compound & symmetry & theory & V/N [Å³ per atom] & experimental value \\
\hline
Ruddlesden-Popper Sr2TiO4 & I4/mmm & AM05 & 13.5 & volume 13.58 Å³/atom (diffraction) \\
UO & Fm-3m & revTPSS & 13.9 & volume 14.89 Å³/atom (diffraction) \\
perovskite barium zirconium sulfide & Pnma, #62 & PBE+D3 & 24.5 & - \\
ReSi & P213 & revTPSS & 13.4 & volume 13.61 Å³/atom (diffraction) \\